Bi3(TeO6)(BO3) (P63): theory against experiment

### Lattice constant a
| source | value | notes |
|---|---|---|
| lab | 8.751 Å | 293 K, diffraction |
| r²SCAN0 | 8.713 Å | calculated |
| PBE0 | 8.819 Å | calculated |
| PBEsol | 8.821 Å | calculated |
| r²SCAN | 8.796 Å | calculated |
| r²SCAN+D4 | 8.762 Å | calculated |
| optB86b-vdW | 8.837 Å | calculated |
| optB88-vdW | 8.879 Å | calculated |
| rVV10 | 8.945 Å | calculated |
| MS2 | 8.8 Å | calculated |
| HSEsol | 8.72 Å | calculated |
| revPBE+D3 | 8.858 Å | calculated |
| PBE | 8.97 Å | calculated |
| HSE06 | 8.824 Å | calculated |
| LDA | 8.71 Å | calculated |

### Volume
| source | value | notes |
|---|---|---|
| lab | 13.97 Å³/atom | 293 K, diffraction |
| B3LYP | 14.75 Å³/atom | calculated |
| PBEsol | 13.91 Å³/atom | calculated |
| PBE | 14.63 Å³/atom | calculated |
| optB86b-vdW | 14.03 Å³/atom | calculated |
| r²SCAN | 14.05 Å³/atom | calculated |
| revPBE | 15.17 Å³/atom | calculated |
| HSE06+D3 | 13.61 Å³/atom | calculated |
| PBE0 | 14.2 Å³/atom | calculated |
| HSE06 | 14.22 Å³/atom | calculated |
| BLYP | 15.26 Å³/atom | calculated |
| LAK | 14.51 Å³/atom | calculated |
| optB88-vdW | 14.19 Å³/atom | calculated |
| LDA | 13.4 Å³/atom | calculated |
| vdW-DF2 | 15.18 Å³/atom | calculated |

### Lattice constant c
| source | value | notes |
|---|---|---|
| lab | 5.898 Å | 293 K, diffraction |
| B3LYP | 5.947 Å | calculated |
| revPBE+D3 | 5.795 Å | calculated |
| vdW-DF2 | 5.917 Å | calculated |
| LDA | 5.711 Å | calculated |
| BLYP | 5.944 Å | calculated |
| r²SCAN | 5.865 Å | calculated |
| BEEF-vdW | 5.904 Å | calculated |
| PBE+D3 | 5.801 Å | calculated |
| optB86b-vdW | 5.81 Å | calculated |
| PBE | 5.877 Å | calculated |
| HSE06 | 5.886 Å | calculated |
| RPBE | 6.008 Å | calculated |
| PBEsol | 5.78 Å | calculated |
| PBE0 | 5.902 Å | calculated |